DFT results

* Co2 Ge2 Y1 (I4/mmm, no. 139): r2SCAN meta-GGA mean atomic volume 16 Å³ per atom
* Cs1 Lu1 Ra2 S4 (Cmmm, no. 65): r²SCAN+rVV10 mean atomic volume 32 Å³ per atom
* Ti2AlB2 (Cmmm): r2SCAN meta-GGA mean atomic volume 11 Å³ per atom
* N1 O3 P1 Zr1 (Ima2, no. 46): r²SCAN+rVV10 mean atomic volume 11 Å³ per atom
* C6 La3 Y1 (R3c, no. 161): r2SCAN meta-GGA mean atomic volume 16 Å³ per atom
* Mo1 Na1 O6 V1 (P3, no. 143): r2SCAN meta-GGA mean atomic volume 12 Å³ per atom
* I2 Sn3 Te2 (R-3m, no. 166): r²SCAN+rVV10 mean atomic volume 35 Å³ per atom
* Cl2 In1 Tl1 (C2/m, no. 12): vdW-DF-cx mean atomic volume 29 Å³ per atom
* H6 Lu1 Re1 Sr1 (F-43m, no. 216): r2SCAN meta-GGA mean atomic volume 11 Å³ per atom
* KNaTlPO4 (P21/m): r2SCAN meta-GGA mean atomic volume 16 Å³ per atom
* Br1 O1 Tl3 (P6<sub>3</sub>/mmc, no. 194): r²SCAN+rVV10 mean atomic volume 27 Å³ per atom
* Be3 Li2 Te4 (P-4m2, no. 115): r²SCAN+rVV10 mean atomic volume 22 Å³ per atom
* KNbB2O6 (Cc): r2SCAN meta-GGA mean atomic volume 13 Å³ per atom
* K4OBr2 (C2/m): r2SCAN meta-GGA mean atomic volume 29 Å³ per atom [experiment: K4OBr2 (I4/mmm): volume = 31.25 Å³/atom (diffraction)]
* Co1 F5 Li3 (P2<sub>1</sub>/c, no. 14): r²SCAN+U mean atomic volume 9 Å³ per atom
* W2TcSbSe5 (Cm): optB86b-vdW mean atomic volume 21 Å³ per atom